First-principles data

Q: What does MACE-MPA-0 (machine-learned potential) give for Ta3TiO8 (P2/m, #10)?
A: The bulk modulus is 216 GPa.

Q: What does DFT-PBE give for AgPb (Pm-3m)?
A: The bulk modulus is 54 GPa.

Q: What does SevenNet-0 (machine-learned potential) give for AlYIn2N4 (P3m1, #156)?
A: The bulk modulus is 118 GPa.

When Te (P3221) is measured, the bulk modulus is 23 GPa (measurement temperature between 1 and 300 K).
Task: estimate the PET-OMat-S (machine-learned potential) result for trigonal Te (remark: doubtful: it relaxed to a cell whose proportions differ from the given one's by over 8%).
Answer: bulk modulus 24 GPa

Q: What does DFT-PBEsol give for NbAlO4 (Pbcn, #60)?
A: The bulk modulus is 242 GPa.

In the lab, Pt (Fm-3m) shows a bulk modulus of 288.4 GPa (extrapolated to 0 K).
Q: What does DFT-PBEsol give for Pt (Fm-3m)?
A: The bulk modulus is 293 GPa.

When Sb (R-3m) is measured, the bulk modulus is 41.1 GPa (298 K).
Task: estimate the DFT-PBEsol result for bcc Sb.
Answer: bulk modulus 71 GPa

Q: What does PBE+D3(BJ) give for SnZrCl8 (P2, #3)?
A: The bulk modulus is 11 GPa.

Task: estimate the rVV10 result for Zr2SSe2Te (P3m1, #156).
Answer: bulk modulus 35 GPa

Q: What does PET-OMAD-S (machine-learned potential) give for NbTa2C3 (P-6m2, #187)?
A: The bulk modulus is 267 GPa.

Task: estimate the PET-OMat-S (machine-learned potential) result for Al2CuNi (R3m, #160).
Answer: bulk modulus 119 GPa

Task: estimate the SevenNet-l3i5 (machine-learned potential) result for TaBiN2Cl2 (Cmmm, #65).
Answer: bulk modulus 110 GPa

Task: estimate the PET-MAD-S 1.6 (machine-learned potential) result for Al2NP (P3m1, #156).
Answer: bulk modulus 122 GPa

Task: estimate the CHGNet 0.3.0 (machine-learned potential) result for CsCl-type PbLi.
Answer: bulk modulus 32 GPa

Task: estimate the SevenNet-0 (machine-learned potential) result for AlGaP2 (R3m, #160) (constrained to the GaAlAs2 lattice).
Answer: bulk modulus 41 GPa

Task: estimate the SevenNet-0+D3(BJ) (machine-learned potential) result for MgBaK2P2O8 (P-3m1, #164).
Answer: bulk modulus 81 GPa

Task: estimate the GFN1-xTB (tight binding) result for SnGeC8 (R3m).
Answer: bulk modulus 281 GPa

Q: What does PET-OMAD-S (machine-learned potential) give for Mo2Si3Ge (Amm2, #38)?
A: The bulk modulus is 194 GPa.

In the lab, unstrained AlB2 (P6/mmm) shows a bulk modulus of 170 GPa.
Task: estimate the DFT (LDA) result for AlB2 (P6/mmm) (on the lattice of MgB2).
Answer: bulk modulus 113 GPa

Task: estimate the DFT-r2SCAN result for AlGa2N3 (I-4m2, #119).
Answer: bulk modulus 201 GPa

Task: estimate the DFT-PBEsol result for CuPt-ordered InGaAs2 (R3m).
Answer: bulk modulus 61 GPa

Task: estimate the SevenNet-0 (machine-learned potential) result for BaCa3O (Pm-3m, #221).
Answer: bulk modulus 27 GPa

Task: estimate the MACE-MPA-0 (machine-learned potential) result for GaMn5CrGe (Amm2, #38) (remark: doubtful: it relaxed to a cell whose proportions differ from the given one's by over 8%).
Answer: bulk modulus 103 GPa

Q: What does MACE-MPA-0 (machine-learned potential) give for Rb5AuSb2 (R-3m)?
A: The bulk modulus is 16 GPa.